Compound  Space group  System  experimental value  Theory  Remark  Result
monoclinic InAt3  C2/m  -  -  r²SCAN+D3(BJ)  doubtful  electron effective mass m* 0.67 m_0
HfAuIn  P-6m2  (11-20) surface, 4.7 Å film  -  DFT-PBEsol  -  surface energy γ 1.2 J m⁻²
cubic Ir7Ta  Fm-3m  neutral antisite Ta on the Ir sublattice (next to 12 Ir), supercell of 32 atoms, under tantalum-rich conditions  -  r²SCAN+SOC  doubtful: it includes the strain energy of another functional's geometry  defect formation energy -3.1 eV
monoclinic Ga2Ag7Au2 (010)  C2/m  4.0 Å thick layer  -  hybrid DFT (HSE06)  -  calculated band gap Eg 0.0 eV
monoclinic Zn6Ag3Au2  C2/m  -  -  SevenNet-l3i5 (machine-learned potential)  -  lowest ω_opt(Γ) (< 0 if imaginary) 22.33 cm^-1
ScSiSe3  R-3  sheet, 4 layers  -  HSE12  -  electron affinity (EA) 4.5 eV
tetragonal Al3Pt4La2Si  P-4m2  Au at the Pt position (site 1 of 3), sublattice concentration 1/16  -  hybrid DFT (HSE06)  -  density of states N(E) averaged over approximately EF ± 0.4 eV 0.474 states/eV per atom
MgYAg  P-62m  -  a = 7.661, c = 4.138 Å  DFT (r2SCAN)  -  density 5.221 g/cc; avg. NN distance rNN 2.930 Å; cell parameter a 7.759 Å; lattice constant c 4.046 Å; average bond length from Y to its 11 closest atoms 3.276 Å
orthorhombic Pd2Ta  Immm  Ti at the Ta position, sublattice concentration 1/9  -  DFT-PBEsol  -  density of states N(E) averaged over approximately EF ± 0.4 eV 0.603 states/eV per atom
orthorhombic GaCr2Ti2S8  Imm2  Se at the S position (next to 2 Cr, 1 Ga and 1 Ti), sublattice concentration 1/16  -  hybrid DFT (HSE06)  -  density of states N(E) averaged over approximately EF ± 0.4 eV 0.020 states/eV per atom; spin polarization near EF 92.52 %; total spin magnetic moment of the cell 14 Bohr magnetons; maximum local spin moment 2.916 Bohr magnetons
tetragonal MnCaSb2 (100)  P4/nmm  10.7 Å thick layer  -  HISS  not the ground state; doubtful  work function Φ 4.3 eV
rhombohedral ordered InP0.8As0.2  R-3m  -  -  PET-MAD-S 1.6 (machine-learned potential)  -  lowest ω_opt(Γ) (< 0 if imaginary) 50.61 cm^-1